Benchmark for C4H5BrN2S (Pca21)

Volume: lab: 13.18 Å³/atom (293 K, diffraction) | calculated: r2SCAN+rVV10 12.7 Å³/atom